Computed values

Calculations on Pd5Sn in C2/m, monoclinic with r²SCAN yield a length of lattice vector a of 8.678 Å, a length of lattice vector b of 4.037 Å and a lattice parameter c of 5.581 Å.
Calculations on YSc3BiTe3 in Amm2, orthorhombic with r²SCAN yield a transverse wave speed cT in a polycrystalline solid of 2.304 km/s and a Debye temperature ΘD from the average sound velocity of 254.8 K.
With HSE06, we obtain for a neutral lithium-on-germanium antisite defect in Li2CdGeS4 in Pmn21, orthorhombic (32-atom cell, μi = μi(pure element)) an E_f of 3.39 eV.
With HSE06, we obtain for Zr6RhSb2 in P31m, trigonal a density of states N(E) averaged over approximately EF ± 0.4 eV of 0.559 states/eV per atom.
Calculations on chalcopyrite BeCN2 in I-42d with PBEsol yield a hole effective mass (harmonic mean over directions) of 0.584 m0.
Calculations on a neutral missing phosphorus atom (site 2 of 3) in GaAl5P3As3 in Pm, monoclinic (24-atom cell, μi = μi(pure element)) with r²SCAN yield an E_f of 4.41 eV.
Calculations on ordered HfS0.5Te1.5 in P-3m1, trigonal with r2SCAN+D3(BJ) yield a formation energy per atom of -1.18 eV atom⁻¹.
Calculations on the (110) surface of Fe5Ga in C2/m, monoclinic (10.4 Å thick film) with PBEsol yield a calculated band gap Eg of 0.00 eV.
Calculations on a sheet of LiCrBr4 in P2/m (3 layers) with rVV10 yield a hole effective mass (harmonic mean over directions) of 0.965 m0 and a maximum local spin moment of 2.889 μB.
Calculations on the (100) surface of Ti2Pd2Ag in P4/mbm (7.4 Å film) with r²SCAN yield a density of states N(E) averaged over approximately EF ± 0.2 eV of 1.229 states/eV per atom.
Calculations on zinc replacing bismuth in YBiO3 in C2/c, monoclinic (site fraction 1/8) with HSE06 yield a length of lattice vector a of 10.32 Å, a length of lattice vector b of 6.214 Å, a lattice parameter c of 10.58 Å, an average of the 3 shortest interatomic distances from the doping site of 1.975 Å and a ΔV_atom/V_atom of -3.149 %.
With r2SCAN+D3(BJ)-ATM, we obtain for the (11-20) surface of NaBC in P63/mmc, hexagonal (8.4 Å thick film) a surface formation energy of 1.65 J m-2.
Calculations on silicon replacing indium (8-fold site) in In10Sn4Bi in I4/m, tetragonal (site fraction 1/20) with r²SCAN yield a length of lattice vector a of 11.87 Å, a lattice parameter c of 6.534 Å, an average of the 8 shortest interatomic distances from the doping site of 3.166 Å and a ΔV_atom/V_atom of -0.832 %.
With PET-OMat-S (machine-learned potential), we obtain for ordered Ga0.5Al1.5NAs in Cmm2, orthorhombic a volume of 16.3 A^3/atom.
Calculations on K2FeRuS6 in R3m with WC (remark: doubtful: it includes the strain energy of another functional's geometry) yield a formation energy per atom of -0.60 eV atom⁻¹.
Calculations on tin replacing aluminum (site 2 of 2) in Ga2Al2BAs5 in R3m, rhombohedral (site fraction 1/8) with LDA (remark: doubtful: it includes the strain energy of another functional's geometry) yield a substitutional energy of 1.81 eV.
Calculations on a neutral antimony-on-sulfur antisite defect in SbSBr in C2/m, monoclinic (supercell size: 36 atoms) with revPBE0 (remark: doubtful) yield a calculated widest DOS gap near the Fermi level EF of 1.169 eV. In experiments on undoped SbSBr (Pnma), the band gap is 2.2 eV.
With PET-OMAD-S (machine-learned potential), we obtain for PdAuSn8 in P2/c, monoclinic a formation energy per atom of -0.20 eV atom⁻¹.
With optPBE-vdW, we obtain for a neutral interstitial oxygen atom in Pt3Ni5 in Cmmm, orthorhombic (32-atom cell, Pt-rich growth conditions) (remark: doubtful: it includes the strain energy of another functional's geometry) an E_f of 0.69 eV.
Calculations on the (010) surface of Cd2HgS3 in Cmc21, orthorhombic (7.2 Å thick film) with TM yield an electron affinity (EA) of 4.39 eV.
With PBEsol, we obtain for the (11-20) surface of Ti2NAs in R3m, rhombohedral (9.4 Å thick film) a vacuum work function of 4.04 eV.
With SCAN+rVV10, we obtain for P substituting for N (next to 1 In, 2 Sc and 3 Y) in Y3Sc3In2N8 in P2/m (1 in 16) (remark: doubtful: it includes the strain energy of another functional's geometry) a substitutional energy of 2.71 eV.
Calculations on SnSi7 in P21/m with r²SCAN yield a length of lattice vector a of 6.857 Å, a length of lattice vector b of 3.902 Å, a lattice parameter c of 13.15 Å and a β (conventional cell) of 99.96 °.
With AM05, we obtain for a neutral Ba vacancy (next to 7 Ba and 1 Sr) in Ba8Sr2Ca in P-1 (33-atom cell, from the pure elements) (remark: doubtful: it includes the strain energy of another functional's geometry) an E_f of 2.17 eV.